With GGA-PBEsol, we obtain for Be2RuPt (P4/mmm) (+3.6% shear, axes [100] and [001]) a lowest optical phonon at the zone centre (negative if imaginary) of 115.6 cm⁻¹. With LDA, we obtain for MgSnO2 (P3m1) a density of states within about 0.4 eV of the Fermi level of 0.115 states/eV per atom. With WC, we obtain for NbMn2Al (Fm-3m) (spins ferromagnetic) a density of states within about 0.4 eV of the Fermi level of 0.769 states/eV per atom, a spin polarisation near the Fermi level of -76.22 % and a largest spin moment on one atom of 1.180 μB. With HSEsol, we obtain for ordered WSe0.5Te1.5 (P3m1) (ε_biax = +2.4% in the (0001) plane) a theoretical band gap of 0.73 eV. Calculations on NbMoN2 (P-6m2) with rSCAN yield a theoretical band gap of 0.00 eV. Calculations on Cs2AuF4 (I4/mmm) with SevenNet-l3i5 (machine-learned potential) yield a volume of 22.4 Å³/atom. Calculations on GdB5C (P4mm) (lattice parameters set to LaB5C values) with GGA-PBE yield a density of states at the Fermi level of 0.357 states/eV per atom, a spin polarisation near the Fermi level of -47.75 % and a largest spin moment on one atom of 6.534 μB. Calculations on ordered MgS0.5Se0.5 (P63mc) with LAK yield a theoretical band gap of 3.86 eV. Calculations on ordered Si1.5Ge0.5C (P3m1) (at 1.5 GPa) with SCAN yield a volume of 12.9 Å³/atom. Calculations on Sn2TiS3Se3 (P3m1) with MACE-MPA-0+D3(BJ) (machine-learned potential) yield a lowest optical phonon at the zone centre (negative if imaginary) of 22.14 cm⁻¹. Calculations on ordered In0.4Ga0.6As (R3m) with GFN1-xTB (tight binding) yield a volume of 24.9 Å³/atom. Calculations on Sn4SSeTe2 (P2/m) with PET-OMat-S (machine-learned potential) yield a shear modulus (Hill average) of 22.10 GPa, a Young's modulus (Hill average) of 57.18 GPa, a Poisson's ratio (Hill average) of 0.294, a longitudinal speed of sound in a polycrystal of 3.574 km/s, a transverse speed of sound in a polycrystal of 1.931 km/s and an elastic Debye temperature of 207.8 K. With MACE-MPA-0+D3(BJ) (machine-learned potential), we obtain for CrNbF6 (I4/mmm) (biaxially strained by +4.5% in the (001) plane, cell otherwise fixed) an energy relative to the unstrained cell of 41.48 meV/atom and a mean in-plane stress, positive in tension of 6.189 GPa. Calculations on SrC2N2S2 (C2/c) with GGA-PBEsol yield a volume of 18.6 Å³/atom. When it is measured, the volume is 19.12 Å³/atom (diffraction). With PW91, we obtain for TiTa8AlC6 (P-6m2) a net magnetic moment of 0.03 μB/atom. With MACE-MPA-0 (machine-learned potential), we obtain for KYCoO3 (Imm2) a lowest optical phonon at the zone centre (negative if imaginary) of -198.1 cm⁻¹. Calculations on Nb2CN (R-3m) (ε_biax = -2.25% in the (0001) plane) with SevenNet-l3i5 (machine-learned potential) yield a volume of 11.0 Å³/atom. With GGA-PBEsol, we obtain for α-KHF2 (I4/mcm) a static dielectric constant of 6.0. With PBE+D3(BJ), we obtain for calcium hydride bromide (P4/nmm) (ε_biax = -1% in the (001) plane) a volume of 18.9 Å³/atom. Measurements on unstrained CaHBr (P4/nmm) find a volume of 19.62 Å³/atom (diffraction). With r²SCAN, we obtain for ordered Ta0.4Nb0.6As (C2/m) (at 3 GPa) a theoretical band gap of 0.00 eV. With SCAN, we obtain for GaAsP2Te6 (P21) (remark: doubtful: the gap is so narrow that the bands may be inverted) a mean electron effective mass of 0.59 m_e. With r²SCAN, we obtain for CdHg2Te3 (C2) a theoretical smallest direct gap of 1.200 eV. Calculations on TaMo2N3 (P-3m1) (ε_biax = -0.75% in the (10-10) plane) with PET-OMat-S (machine-learned potential) yield an energy relative to the unstrained cell of 2.371 meV/atom and a mean in-plane stress, positive in tension of -4.981 GPa. With GGA-PBE, we obtain for PtFeCo3Ni3 (P4mm) a density of states within about 0.2 eV of the Fermi level of 0.986 states/eV per atom, a spin polarisation near the Fermi level of -60.77 % and a largest spin moment on one atom of 2.744 μB.